First-principles data

| Formula | Space group | Case | Method | Remark | Result | experimental value |
|---|---|---|---|---|---|---|
| ZnAl$_{4}$Sb$_{4}$S | R3m | - | HSE06 | - | computed smallest direct gap 1.084 eV; m$_{h}$* (harmonic average over directions) 0.232 m₀ | - |
| AgBC4PN3 | R3m | -1.2% uniaxial strain along [11-20] | r2SCAN+D3(BJ) | - | computed smallest direct gap 4.199 eV | - |
| Ga$_{2}$Al$_{2}$NP$_{3}$ | P3m1 | +3% uniaxial strain along [0001], other dimensions held | HSE06 | - | computed smallest direct gap 0.657 eV; elastic strain energy 9.337 meV atom⁻¹; σ$_{uniaxial}$ (tensile > 0) 6.532 GPa | - |
| Cd$_{3}$Zn$_{2}$Te$_{5}$ | Cm | - | PBEsol | - | computed smallest direct gap 0.789 eV | Zn0.40Cd0.60Te (alloy, F-43m): band gap = 1.84 eV (film, 4.5 K, exciton photoluminescence plus binding energy) |
| RbKH$_{2}$I$_{4}$ | I422 | +3% uniaxial strain along [100], other dimensions held | HSE06 | - | computed smallest direct gap 4.626 eV; elastic strain energy 1.877 meV atom⁻¹; σ$_{uniaxial}$ (tensile > 0) 0.450 GPa | - |
| Li$_{3}$YAs$_{2}$ | P-3m1 | - | evGW0@r2SCAN | - | computed smallest direct gap 1.994 eV | - |
| Cd$_{2}$Sc$_{3}$AlO$_{8}$ | R-3m | - | r2SCAN | - | computed smallest direct gap 3.052 eV | - |
| LaTaO4 | I41/a | at 20 GPa | r2SCAN | - | computed smallest direct gap 5.104 eV | - |
| CsRbK$_{4}$Cl$_{6}$ | C2/m | on the lattice of CsRbK4Br6 | r2SCAN | - | computed smallest direct gap 5.227 eV | - |
| chalcopyrite CdGeAs2 | I-42d | +0.75% biaxial strain in the (110) plane | HSE06 | - | computed smallest direct gap 0.476 eV | unstrained CdGeAs2 (chalcopyrite, I-42d): band gap = 0.53 eV (298 K) |
| NaCuSe | Cmme | +2% biaxial strain in the (001) plane | PBEsol | - | computed smallest direct gap 2.091 eV | - |
| KTlCl4 | I41/a | +4.5% biaxial strain in the (100) plane | PBEsol | - | computed smallest direct gap 2.244 eV | - |
| InAlSe2 | I-42d | at 2 GPa | PBEsol0 | - | computed smallest direct gap 2.683 eV | - |
| Cd$_{5}$ZnSSe$_{5}$ | P3m1 | -2% biaxial strain in the (0001) plane | HSE06 | - | computed smallest direct gap 1.500 eV; m$_{h}$* (harmonic average over directions) 0.340 m₀; elastic strain energy 6.664 meV atom⁻¹; average in-plane stress (σ$_{xx}$ + σ$_{yy}$)/2 (tensile > 0) -1.787 GPa | - |
| CHN$_{5}$O$_{3}$ | Cc | - | rVV10 | - | computed smallest direct gap 2.995 eV | - |
| Fr$_{9}$Bi$_{2}$Sb | Immm | - | HSE06 | - | computed smallest direct gap 0.461 eV | - |
| Ag$_{2}$InGaS$_{4}$ | P-3m1 | - | HSEsol | - | computed smallest direct gap 1.875 eV | - |
| InAl$_{6}$BN$_{8}$ | P3m1 | - | DD-r2SCANH | - | computed smallest direct gap 3.298 eV | - |
| BaSnZrTiO$_{6}$ | P4mm | - | PBEsol | - | computed smallest direct gap 1.950 eV | - |
| Na$_{2}$TlNbO$_{4}$ | I-42m | -1% biaxial strain in the (110) plane | DD-RSH-CAM | - | computed smallest direct gap 5.850 eV | - |
| In$_{2}$Ga$_{4}$SeS$_{5}$ | Cm | +1.8% shear strain between [010] and [100] | HSE06+D3(BJ) | - | computed smallest direct gap 1.979 eV | - |
| Mo$_{2}$SSe$_{3}$ | P3m1 | +3% biaxial strain in the (0001) plane, other dimensions held | HSE06@PBE | - | computed smallest direct gap 1.238 eV | - |
| RbKOsO$_{2}$F$_{4}$ | Cm | at 12 GPa | HSE06 | - | computed smallest direct gap 3.176 eV | - |
| CdPb$_{2}$ZnO$_{4}$ | Imm2 | - | r2SCAN | - | computed smallest direct gap 1.800 eV | - |
| Ge5Se3Te2 | C2/m | at 1.5 GPa | GW (G0W0@r2SCAN) | doubtful: the gap is so narrow that the bands may be crossed or inverted | computed smallest direct gap 0.142 eV | - |
| GeSn$_{2}$S$_{4}$Se$_{2}$ | C2/m | on the lattice of HfSn2S4Se2 | HSE06+D3 | - | computed smallest direct gap 1.612 eV | - |
| Cs$_{2}$Na$_{2}$HfS$_{4}$ | C222 | - | r2SCANh | - | computed smallest direct gap 4.292 eV | - |
| K4CuAgSbBi | Cm | +0.5% uniaxial strain along [001] | GLLB-SC | - | computed smallest direct gap 2.610 eV | - |
| SnGeSi8 | Imm2 | +2% uniaxial strain along [001] | HSE06 | - | computed smallest direct gap 0.923 eV; elastic strain energy 3.285 meV atom⁻¹; σ$_{uniaxial}$ (tensile > 0) 2.485 GPa | - |
| Al$_{2}$B$_{6}$N$_{5}$P$_{3}$ | P3m1 | +2% uniaxial strain along [1-100] | r2SCAN0 | - | computed smallest direct gap 2.462 eV; median of the optical transition energies 9.230 eV | - |
| magnesia | P3m1 | - | HSE06 | - | computed smallest direct gap 5.259 eV; median of the optical transition energies 11.34 eV | MgO (cubic, Fm-3m): band gap = 7.5 eV |
| sodium hydride | P6$_{3}$/mmc | - | HSE06 | - | computed smallest direct gap 5.117 eV | - |